Calculated properties

ordered Cd0.5Zn0.5Se0.5Te0.5 (R3m, no. 160); HSE; calculated smallest direct gap: 0.839 eV
In5AlP4Sb2 (P3m1), +1.5% uniaxial strain along [1-100]; r²SCAN; lattice constant a: 4.313 Å; lattice constant c: 21.03 Å; density: 4.797 g/cm³; mean distance to the nearest neighbour: 2.572 Å; shortest distance from Al to its first shell of neighbours: 2.362 Å; longest distance from Al to its first shell of neighbours: 2.577 Å
NiAuYGe2 (I-4m2, no. 119), on the lattice of YCuNiGe2; r2SCAN+rVV10; calculated band gap: 0.00 eV
InTl2Cs3O6 (C2/m, no. 12); GGA-PBEsol; calculated smallest direct gap: 1.446 eV
ordered BeTe0.75Se0.25 (Amm2, no. 38), +2% biaxial strain in the (010) plane; HSE; calculated band gap: 2.46 eV
In2ScYN4 (R3m, no. 160), -3% uniaxial strain along [0001]; r²SCAN; energy relative to the unstrained cell: 11.89 meV/atom; uniaxial stress, positive in tension: -9.490 GPa
Ti2Rh2Co3Ni (Fmmm); GGA-PBEsol (remark: without LO-TO splitting); highest zone-center phonon frequency: 293 cm-1
ordered GaP0.8Sb0.2 (I-4m2, no. 119), on the lattice of Ga5As4Sb; TPSS; calculated smallest direct gap: 0.393 eV
Ga2MgSe2STe (P1, no. 1); r²SCAN; mean electron effective mass: 0.23 m_e
K3BAs2 (C2/c, no. 15); r²SCAN; static dielectric constant: 8.8
1T-hafnium diselenide (P-3m1, no. 164), +0.5% uniaxial strain along [0001]; SCAN+rVV10; energy relative to the unstrained cell: 0.013 meV/atom; uniaxial stress, positive in tension: 0.155 GPa
SnCd4Se5 (I-4); r²SCAN (remark: doubtful); hole mass (harmonic mean over directions): 5.679 m_e
GaTi4SiN2 (P-6m2, no. 187); GGA-PBEsol; density of states within about 0.2 eV of the Fermi level: 0.468 states/eV per atom; shear modulus (Hill average): 115.2 GPa; Young's modulus (Hill average): 285.5 GPa; elastic constant C11: 307.9 GPa; elastic constant C12: 102.4 GPa; elastic constant C13: 124.5 GPa
Co2C (Pnnm), -2.25% biaxial strain in the (001) plane; HSE; volume: 8.4 Å³/atom; vs observed: unstrained Co2C (Pnnm): volume 9.38 Å³/atom (diffraction)
silicon disulfide (SiS2) (P21/c, no. 14); r²SCAN (remark: doubtful: it includes the strain energy of another functional's geometry); formation energy: -0.77 eV/atom; vs observed: SiS2 (Ibam): formation enthalpy -250.6 kJ/mol (298 K)
PbAg2SrCl6 (R-3, no. 148); GGA-PBEsol; mean electron effective mass: 0.70 m_e
AuCs5O2Te (P4/mmm, no. 123); PET-OMat-S (machine-learned potential); volume: 40.6 Å³/atom
rock-salt lanthanum monoxide, -1.5% biaxial strain in the (001) plane; r²SCAN; resistivity times mean free path, ρλ (in the basal plane): 8.544 10⁻¹⁶ Ω m²; resistivity times mean free path, ρλ (along c): 8.804 10⁻¹⁶ Ω m²; energy relative to the unstrained cell: 7.433 meV/atom; mean in-plane stress, positive in tension: -4.862 GPa
TiWNb2C4 (Cm, no. 8); SOGGA11; density of states within about 0.2 eV of the Fermi level: 0.736 states/eV per atom
ordered MgSn0.5Ge0.5N2 (Pmn21, no. 31), -1.5% uniaxial strain along [100], other dimensions held; r²SCAN; energy relative to the unstrained cell: 2.676 meV/atom; uniaxial stress, positive in tension: -4.542 GPa
K2CsOI (P4/mmm); GGA-PBEsol; formation energy: -1.31 eV/atom
Fe3Ge (Pm-3m, no. 221), -0.8% biaxial strain in the (001) plane; r²SCAN; density: 8.145 g/cm³; mean distance to the nearest neighbour: 2.571 Å; shortest distance from Fe to its first shell of neighbours: 2.571 Å; longest distance from Fe to its first shell of neighbours: 2.595 Å; strain normal to the (001) plane: 0.995 %
SnNa2Br4 (Cmmm, no. 65); GGA-PBEsol; elastic Debye temperature: 150.1 K
magnesium sulfide (MgS) (P42/mnm, no. 136); HSE; volume: 23.7 Å³/atom; vs observed: MgS (Fm-3m): volume 17.61 Å³/atom (diffraction)